{"compound": "Zn3MgSeTe3", "space_group": "R3m", "method": "evGW0@r²SCAN", "calculated E_g [eV]": 2.84}
{"compound": "SnInCuTeSe3", "space_group": "P1", "method": "HSE06", "calculated min. direct gap [eV]": 1.243}
{"compound": "MnVSe5", "space_group": "P2_1/m", "method": "r²SCAN+rVV10", "net magnetic moment μ [μB per atom]": 0.57}
{"compound": "PtZrVS6", "space_group": "P3m1", "method": "N12", "net magnetic moment μ [μB per atom]": 0.12}
{"compound": "MnRaTeO6", "space_group": "P312", "method": "PBEsol+SOC", "highest spin magnetic moment among all atomic sites [μ_B]": 2.673, "largest orbital moment magnitude on any atom [μ_B]": 0.025}
{"compound": "Bi2S2Se", "space_group": "Immm", "method": "HSE06", "calculated min. direct gap [eV]": 1.452}
{"compound": "Au3Hf5", "space_group": "P4/mmm", "method": "PBEsol", "formation energy from the elements [eV atom⁻¹]": -0.44}
{"compound": "Li2BaO2", "space_group": "I4_1/amd", "method": "WC", "bulk modulus [GPa]": 65}
{"compound": "Sc6CN2", "space_group": "C2/m", "method": "vdW-DF3-opt1", "formation energy from the elements [eV atom⁻¹]": -1.19}
{"compound": "Zn4Ag4Pd", "space_group": "I4/mmm", "method": "r2SCAN", "mass per unit volume [g/cm3]": 9.542, "mean nearest-neighbour (NN) spacing [Å]": 2.720, "length of lattice vector a [Å]": 8.668, "lattice parameter c [Å]": 3.703, "mean bond length between the Pd site and its 12 nearest neighbours [Å]": 2.754}
{"compound": "TaK3SeTe3", "space_group": "R3m", "system": "uniaxially strained by -1% along [0001]", "method": "HSE06", "calculated min. direct gap [eV]": 2.074, "harmonic mean of the directional hole effective masses [mₑ]": 0.707}
{"compound": "CClN", "space_group": "Pmmn", "system": "at a pressure of 1.5 GPa", "method": "rVV10", "volume [Å³ per atom]": 17.2, "observed": "CClN (Pmmn) at ambient pressure: volume = 21.63 Å³/atom (diffraction)"}
{"compound": "PoCl2", "space_group": "Fm-3m", "method": "RPA@r²SCAN", "formation energy from the elements [eV atom⁻¹]": -0.03}
{"compound": "RhLiRb2F6", "space_group": "Fm-3m", "method": "PBEsol", "volume [Å³ per atom]": 13.8}
{"compound": "Gd3MgCd12", "space_group": "P-6m2", "method": "HSE06", "net magnetic moment μ [μB per atom]": 1.42}
{"compound": "Cu3CaSi2", "space_group": "P6/mmm", "method": "r2SCAN", "length of lattice vector a [Å]": 5.277, "lattice parameter c [Å]": 3.741, "mass per unit volume [g/cm3]": 5.281, "mean nearest-neighbour (NN) spacing [Å]": 2.518, "shortest interatomic distance involving Cu [Å]": 2.412}
{"compound": "InAu3Mg4", "space_group": "R-3m", "method": "PET-OMAD-S (machine-learned potential)", "shear modulus (VRH average) [GPa]": 21.87, "polycrystalline Young's modulus (Hill) [GPa]": 59.66, "second-order elastic constant C11 [GPa]": 119.2, "second-order elastic constant C12 [GPa]": 61.13, "second-order elastic constant C13 [GPa]": 41.17, "second-order elastic constant C33 [GPa]": 131.4}
{"compound": "Ni9Fe2Cr", "space_group": "P4/mmm", "method": "MGGAC", "electronic density of states near the Fermi level (within about 0.4 eV) [states/eV per atom]": 0.703, "spin polarization near E_F [%]": -9.08, "highest spin magnetic moment among all atomic sites [μ_B]": 3.219}
{"compound": "In2AlCu3Pt6", "space_group": "C2/m", "method": "PBEsol", "volume [Å³ per atom]": 14.7}
{"compound": "ZrPbO3", "space_group": "P2_1/m", "system": "uniaxially strained by -2.4% along [010]", "method": "PET-OMAD-S (machine-learned potential)", "volume [Å³ per atom]": 13.5, "observed": "unstrained ZrPbO3 (Pbam): volume = 14.27 Å³/atom (100 K, diffraction)"}
{"compound": "AuCu2Sn3", "space_group": "P63/mmc", "method": "r2SCAN", "formation energy from the elements [eV atom⁻¹]": -0.06}
{"compound": "CuPbF4", "space_group": "C2/m", "method": "r2SCAN", "volume [Å³ per atom]": 15.2}
{"compound": "Pt2SnS4Se2", "space_group": "P3m1", "system": "ε_biax = +1.5% in the (0001) plane, all other strains zero", "method": "r²SCANh", "calculated min. direct gap [eV]": 1.597}
{"compound": "HCl", "space_group": "Pm-3m", "system": "at a pressure of 1.5 GPa", "method": "PET-OMAD-S (machine-learned potential)", "remark": "doubtful: it includes the strain energy of another functional's geometry", "relative enthalpy ΔH vs. the Pnma polymorph [meV/atom]": 1604}
{"compound": "SmNaCs2Cl6", "space_group": "Fm-3m", "system": "at a pressure of 8 GPa", "method": "PBEsol+SOC", "net magnetic moment μ [μB per atom]": 0.50}
{"compound": "BaMgAg2Au3", "space_group": "C2", "method": "N12", "electronic density of states near the Fermi level (within about 0.2 eV) [states/eV per atom]": 0.348}
{"compound": "AlGaCu2S4", "space_group": "Fmm2", "method": "r2SCAN", "calculated E_g [eV]": 1.32}
{"compound": "FeB", "space_group": "P-6m2", "system": "uniaxially strained by +0.75% along [1-100]", "method": "WC", "electronic density of states near the Fermi level (within about 0.2 eV) [states/eV per atom]": 0.448, "mean magnitude of the group velocity on the Fermi surface [10⁵ m/s]": 3.597}
{"compound": "In2AsPO6", "space_group": "R3m", "method": "HSE06+BSE", "n_BSE(589 nm)": 2.027}
{"compound": "Ga2TeSe", "system": "2D sheet", "method": "r2SCAN", "remark": "doubtful", "ionization potential (IP) [eV]": 5.76}
{"compound": "CSe2", "space_group": "P4_2/mnm", "method": "r²SCAN+D3(BJ)", "volume [Å³ per atom]": 30.7}
{"compound": "Na2IrF6", "space_group": "P-31m", "system": "at 5 GPa", "method": "SevenNet-0 (machine-learned potential)", "volume [Å³ per atom]": 12.6}